cubic perovskite BTO | r²SCAN (remark: without LO-TO splitting) | highest zone-center phonon frequency 472 cm⁻¹ [expt.: BaTiO3 (tetragonal perovskite, P4mm): highest zone-centre phonon 520 cm⁻¹ (powder, 300 K, Raman spectroscopy)]
HfZr2SiO8 (Amm2, No. 38) | MACE-MPA-0 (machine-learned potential) (remark: without LO-TO splitting) | highest zone-center phonon frequency 824 cm⁻¹
ordered In0.75Ga0.25Te (I422, No. 97) | PET-MAD-S 1.6 (machine-learned potential) (remark: without LO-TO splitting) | highest zone-center phonon frequency 184 cm⁻¹
NbWMo5 (Fmm2, No. 42) | PET-OMAD-S (machine-learned potential) (remark: without LO-TO splitting) | highest zone-center phonon frequency 251 cm⁻¹
rutile-type zinc difluoride, +2.4% biaxial strain in the (001) plane, other dimensions held | GGA-PBE (remark: without LO-TO splitting) | highest zone-center phonon frequency 447 cm⁻¹ [expt.: unstrained ZnF2 (rutile, P42/mnm): highest zone-centre phonon 522 cm⁻¹ (single crystal, B2g mode)]
Ge2Ga2O5 (P-3m1, No. 164) | rev-vdW-DF2 (remark: without LO-TO splitting) | highest zone-center phonon frequency 494 cm⁻¹
AuAlO2 (R-3m, No. 166) | SevenNet-l3i5 (machine-learned potential) (remark: without LO-TO splitting) | highest zone-center phonon frequency 594 cm⁻¹
D022 NbAl3 (I4/mmm) | GGA-PBEsol (remark: without LO-TO splitting) | highest zone-center phonon frequency 360 cm⁻¹
cubic sodium tantalum oxide, +3% biaxial strain in the (001) plane | LDA (remark: without LO-TO splitting) | highest zone-center phonon frequency 612 cm⁻¹
TaMnPtAl (F-43m, No. 216) | SevenNet-0 (machine-learned potential) (remark: without LO-TO splitting) | highest zone-center phonon frequency 295 cm⁻¹
ordered Hg0.5Zn0.5S (P6_3mc, No. 186) | PET-MAD-S 1.6 (machine-learned potential) (remark: without LO-TO splitting) | highest zone-center phonon frequency 322 cm⁻¹
Ca3P4 (Fdd2, No. 43) | GGA-PBE (remark: without LO-TO splitting) | highest zone-center phonon frequency 400 cm⁻¹
Ga2Se2Te, two-dimensional crystal | CHGNet 0.3.0 (machine-learned potential) (remark: without LO-TO splitting) | highest zone-center phonon frequency 239 cm⁻¹
LuCd (Pm-3m), on the lattice of SmCd | GGA-PBEsol (remark: without LO-TO splitting) | highest zone-center phonon frequency 81 cm⁻¹
SnGeO4 (Cmmm), +5.4% shear strain between [001] and [010] | GGA-PBE (remark: without LO-TO splitting) | highest zone-center phonon frequency 729 cm⁻¹
Fe2PdPt (P3m1, No. 156) | EAM (force field) (remark: without LO-TO splitting) | highest zone-center phonon frequency 273 cm⁻¹